Simulation summary

Calculations on Pb2MnNSb (space group P4/mmm) (same cell size and shape as Pb2CaNSb) with vdW-DF-C09 yield a net magnetic moment μ of 0.97 Bohr magnetons per atom.
Calculations on krypton (Kr) (space group Fm-3m) (6 GPa) with DFT-r2SCAN yield an average electron effective mass of 0.36 m_0. Measurements on Kr (solid, Fm-3m) at ambient pressure find an electron mass of 0.5 m_e (from Wannier series of methyl iodide impurity, impurity absorption spectra).
Calculations on Ti3VC2P2 (space group P3m1) with DFT-r2SCAN yield a calculated energy band gap of 0.00 eV.
With DFT-PBEsol, we obtain for Mo2RuCo3 (space group R-3m) a net magnetic moment μ of 0.43 Bohr magnetons per atom.
With DFT-HSE06, we obtain for TaVGe (space group P-62m) a net magnetic moment μ of 0.45 Bohr magnetons per atom.
Calculations on La2As4O8BrCl (space group I4/mmm) with MS0 (remark: doubtful: it includes the strain energy of another functional's geometry) yield a formation energy per atom of -1.77 eV/atom.
Calculations on In3Ga4AlP8 (space group Pm) (under +2.25% shear between [100] and [010]) with GLLB-SC yield a calculated energy band gap of 1.87 eV.
Calculations on WRu8 (space group I4/mmm) with PET-OMat-S (machine-learned potential) yield an incompressibility of 288 GPa.
Calculations on tungsten disulfide (WS2) (space group P-6m2) with GFN1-xTB (tight binding) (remark: doubtful: it relaxed to a cell whose proportions differ from the given one's by over 8%) yield a calculated energy band gap of 1.89 eV. In experiments on WS2 (P-6m2), the optical gap is 2.01 eV (film, 1 layer, A exciton absorption peak).
With DFT-HSE06, we obtain for HgBiAsSe (space group R3m) (same cell size and shape as HgInAsSe) a density of states within about 0.2 eV of the Fermi energy of 0.095 states/eV per atom.
Calculations on Hf8NiPd (space group P4/mmm) (+2% uniaxial strain along [110]) with MACE-MPA-0 (machine-learned potential) yield an E_strain of 2.083 meV per atom and an axial stress under uniaxial loading (tensile positive) of 1.711 GPa.
Calculations on alpha-aluminum hydride (15 GPa) with DFT (LDA) yield a volume per atom of 6.2 Å^3/atom. Experimentally, AlH3 (Pnnm) at ambient pressure has a volume of 9.52 Å³/atom (293 K, diffraction).
With MACE-MPA-0 (machine-learned potential), we obtain for SmFe2C2 (space group I4/mmm) (-1.5% biaxial strain in the (100) plane) a volume per atom of 11.5 Å^3/atom.
Calculations on HfTi3Se8 (space group C2/m) with DFT (LDA) yield a calculated energy band gap of 0.00 eV.
Calculations on Ni3Ag2Al (space group C2/m) with DFT-HSE06 (remark: doubtful: it includes the strain energy of another functional's geometry) yield a formation energy per atom of 0.01 eV/atom.
With SCAN, we obtain for Ga2AlAsN2 (space group C2221) a calculated direct band gap of 1.242 eV.
Calculations on Au2Pb5 (space group R-3m) with DFT-r2SCAN yield an elastic stiffness coefficient c33 of 53.02 GPa, an elastic stiffness coefficient c44 of 14.81 GPa, a Poisson's ratio ν_H in the Hill approximation of 0.442, a longitudinal acoustic velocity (polycrystalline average) of 2.293 km s⁻¹, a S-wave velocity of the polycrystalline material of 0.740 km s⁻¹ and a θ_D^el of 81.42 K.
Calculations on carbon dioxide (CO2) (space group P42/mnm) with MACE-MPA-0+D3(BJ) (machine-learned potential) (remark: doubtful: it relaxed to a cell whose proportions differ from the given one's by over 8%) yield a modulus of rigidity (Hill average) of 2.69 GPa, an E_Hill of 7.21 GPa, an energy relative to the Pnma phase of -8.16 meV per atom and a Poisson's ratio ν_H in the Hill approximation of 0.342. In experiments on CO2 (Pa-3), the Poisson's ratio is 0.26 (80 K). In experiments on CO2 (solid, Pa-3), the Young's modulus is 13.12 GPa (80 K).
Calculations on LaAgGe2Al (space group I-4m2) with DFT-PBEsol yield a volume per atom of 20.2 Å^3/atom.
With DFT-PBEsol, we obtain for manganese diboride (MnB2) (space group R-3m) a calculated energy band gap of 0.00 eV. Measurements on MnB2 (P6/mmm) find a band gap of 0 eV (a metal, no gap).
With PET-OMAD-S (machine-learned potential), we obtain for PbSi6CGe6 (space group Cm) (-0.5% biaxial strain in the (001) plane) an E_strain of 0.486 meV per atom and a mean in-plane stress σ_∥ (positive = tensile) of -0.771 GPa.
Calculations on Na2TlPS4 (space group I-42m) with DFT-r2SCAN yield a volume per atom of 24.9 Å^3/atom.
Calculations on HfZr3S6Se2 (space group R-3m) with DFT-r2SCAN yield a formation energy per atom of -1.75 eV/atom.
Calculations on YCo2In (space group P63/mmc) with BEEF-vdW yield a net magnetic moment μ of 0.44 Bohr magnetons per atom.
Calculations on Co4Ru5 (space group I4/mmm) with SevenNet-0 (machine-learned potential) yield an incompressibility of 225 GPa.
With DFT-PBEsol, we obtain for KBiSTe (space group P21/m) a total energy with respect to the R3m configuration with 33% unlike-atom pairs of 11.21 meV per atom.
Calculations on Na4Li4HfTiO8 (space group P-1) with DFT-r2SCAN yield a mass density of 3.857 g cm⁻³, an average nearest-neighbour interatomic distance of 2.014 Å, a lattice parameter a of 5.638 Å, a length of lattice vector b of 6.256 Å, a cell parameter along the c axis of 6.260 Å and a mean distance between the titanium site and the 6 closest atoms of 2.017 Å.
With r2SCAN+D3(BJ), we obtain for C9H7As3 (space group P-1) a volume per atom of 13.8 Å^3/atom.
Calculations on Ga2BPAs2 (space group Imm2) (+2% (001) biaxial strain) with DFT-PBEsol yield an E_strain of 6.696 meV per atom and a mean in-plane stress σ_∥ (positive = tensile) of 3.027 GPa.
With DFT-r2SCAN, we obtain for HfRuGa2 (space group Cmcm) a density of states within about 0.2 eV of the Fermi energy of 0.652 states/eV per atom.
With DFT (LDA), we obtain for NaHgS (space group C2/m) a calculated energy band gap of 1.67 eV.
With SevenNet-0 (machine-learned potential), we obtain for LuNi4Ga2Al (space group R-3m) a lowest optical-branch frequency at the BZ center (negative for an imaginary mode) of 73.97 1/cm.